Computed values

monoclinic Pb2 S1 Se1 Sn2 Te2 (space group Pm)
functional: sX-LDA
remark: doubtful: the gap is so narrow that the bands may be crossed or inverted
calculated band gap: 0.10 eV

HfWSi (space group Pnma), C substituting for Si, 1 in 8
functional: SCAN+rVV10
DOS within ~0.4 eV of EF: 0.380 states/eV per atom

trigonal F2 Li1 Mn3 S4 (space group P3̄m1), P substitutional on S (P_S) (3-fold site), on 1 of 12 sublattice sites
functional: rVV10
DOS within ~0.4 eV of EF: 0.372 states/eV per atom
spin polarization near the Fermi level: 80.00 %
net spin magnetisation per cell: 35.11 μ_B
maximum atom-resolved spin moment: 3.996 μ_B

Hg5SeTe4 (space group I-4)
functional: DFT-HSE06
calculated HOMO-LUMO gap: 0.000 eV

trigonal C1 Si6 Sn1 (space group P3m1), neutral Si vacancy (V_Si) (site 2 of 6), periodic cell with 32 atoms
functional: WC
DOS within ~0.4 eV of EF: 0.213 states/eV per atom

tetragonal As2 La4 P1 Sb1 (space group P4/mmm)
functional: PET-MAD-S 1.6 (machine-learned potential)
La₂AsSb–La₂AsP mixing energy (P4/mmm endmembers as reference): 25.91 meV/atom

tetragonal Ge2 Mo5 Ti1 (space group P4̄m2), neutral Mo vacancy (V_Mo) (next to 2 Ti), relative to the pure elements, supercell of 32 atoms
functional: DFT-PBEsol
formation enthalpy: 2.27 eV

Ca4Mg2As2BiSb (space group Cm)
functional: PET-OMAD-S+D3(BJ) (machine-learned potential)
bulk modulus B: 43 GPa

tetragonal Au1 Ru1 Ta1 (110) surface (space group I4mm), 9.3 Å slab
functional: DFT-r2SCAN
surface energy per unit area: 2.07 J m⁻²

cubic antiperovskite Ca₃SiO, neutral Si vacancy (V_Si), periodic cell with 40 atoms
functional: DFT-r2SCAN
remark: doubtful: the moment doesn't fit the electron count, so bands are partly filled on this k-mesh
net spin magnetisation per cell: 1.844 μ_B
maximum atom-resolved spin moment: 0.033 μ_B

monoclinic Pb1 S4 Sn3 (space group Pm)
functional: DFT-HSE06
calculated band gap: 0.85 eV

monoclinic Au1 Pd1 Sb2 Sn6 (100) surface (space group C2), 5.8 Å slab
functional: r²SCAN+SOC
remark: doubtful: the cells may differ in a second way, such as a distortion that only some of them made, so their differences needn't come from the stated change
workfunction: 3.98 eV

UN2 (space group Fm-3m), (111) surface, 12.1 Å film
functional: DFT-r2SCAN
calculated band gap: 0.95 eV

monoclinic As1 Bi1 La4 P1 Te1 (space group P2/m)
functional: OFR2
remark: doubtful: it includes the strain energy of another functional's geometry
La₄BiAs₂Te–La₄BiP₂Te mixing energy (P2/m endmembers as reference): 0.359 meV/atom

hexagonal Mg1 Pb1 S1 Se1 (112̄0) surface (space group P6̄m2), 10.0 Å slab
functional: DFT (LDA)
EA: 4.24 eV

trigonal Al3 As5 Ga5 P3 (space group P3m1)
functional: DFT-HSE06
calculated widest gap in the density of states around EF: 1.694 eV
calculated HOMO-LUMO gap: 1.694 eV

trigonal Pd2 Te3 (101̄0) surface (space group P3̄m1), 14.2 Å slab
functional: DFT-PBEsol
calculated band gap: 0.00 eV

monoclinic Cs2 Pb1 Sn2 Te4 (space group C2/m)
functional: DFT-PBEsol
ΔHf: -0.58 eV/atom

hexagonal Cu1 Mg5 (101̄0) surface (space group P6̄2m), 9.2 Å slab
functional: TM
workfunction: 3.53 eV

tetragonal Ge1 Ir3 (space group I4/mcm), Ru substitutional on Ir (Ru_Ir) (12-fold site), 4.17% Ru doping
functional: DFT-HSE06
DOS within ~0.4 eV of EF: 0.419 states/eV per atom

Hf2Ti2Al3 (space group Cmmm), Zr substituting for Hf, 1 in 8
functional: r²SCAN+D3(BJ)-ATM
DOS within ~0.4 eV of EF: 0.549 states/eV per atom

rhombohedral Br6 Tl2 Zr1 (space group R3̄)
functional: DFT-r2SCAN
calculated band gap: 2.90 eV

rhombohedral Pd2 Y3 (space group R3̄), Zr substitutional on Y (Zr_Y) (10-fold site), on 1 of 18 sublattice sites
functional: DFT-r2SCAN
cell parameter a: 8.714 Å
c lattice constant: 16.61 Å
average distance from the impurity site to the 10 nearest atoms: 3.115 Å
ΔV/V (per-atom volumes): -1.041 %

cubic Cu4 Nb1 Pt1 (space group F4̄3m), neutral Cu vacancy (V_Cu), relative to the pure elements, supercell of 24 atoms
functional: rMS-RPBEl
remark: doubtful: it includes the strain energy of another functional's geometry
formation enthalpy: 0.75 eV

triclinic Cu4 Ge4 Ta5 (space group P1̄)
functional: DFT-HSE06
DOS within ~0.4 eV of EF: 0.225 states/eV per atom

triclinic C6 Ta3 Ti2 W1 (space group P1̄), neutral C vacancy (V_C) (next to 3 Ta and 3 Ti), periodic cell with 24 atoms
functional: DFT-r2SCAN
average nearest-neighbor outward relaxation at the defect site: 0.065 Å
maximum host-atom displacement: 0.095 Å

δ-SrSiO₃, Cr substitutional on Si (Cr_Si) (site 3 of 3), on 1 of 6 sublattice sites
functional: LDA+U
calculated widest gap in the density of states around EF: 2.016 eV
calculated HOMO-LUMO gap: 2.016 eV

trigonal Hf2 S1 Se5 Sn1 (space group P3m1), neutral Se vacancy (V_Se) (site 2 of 5), periodic cell with 36 atoms
functional: rVV10
remark: doubtful: the moment doesn't fit the electron count, so bands are partly filled on this k-mesh
calculated HOMO-LUMO gap: 0.000 eV

monoclinic Ga1 In3 P4 (space group Pm), As substitutional on P (As_P) (site 3 of 4), on 1 of 16 sublattice sites
functional: DFT-HSE06
calculated widest gap in the density of states around EF: 1.358 eV
calculated HOMO-LUMO gap: 1.358 eV
experimental value: In0.75Ga0.25P (P63mc): band gap 1.6 eV (nanostructure, 10 K, photoluminescence assigned to band-to-band emission)

orthorhombic Ga2 Mg3 Rh1 (space group Immm)
functional: PET-MAD-S 1.6 (machine-learned potential)
remark: doubtful: it relaxed to a cell whose proportions differ from the given one's by over 8%
average volume per atom: 17.8 Å3/atom

orthorhombic Bi1 Ca5 Si2 (space group Fmmm), neutral Ca vacancy (V_Ca) (9-fold site), periodic cell with 32 atoms
functional: DFT (LDA)
DOS within ~0.4 eV of EF: 0.316 states/eV per atom

monoclinic Bi3 Sb1 Se3 Te3 (space group Cm), Hf substitutional on Bi (Hf_Bi) (site 2 of 3), on 1 of 9 sublattice sites
functional: r²SCAN+D3(BJ)
ΔE_sub: -1.88 eV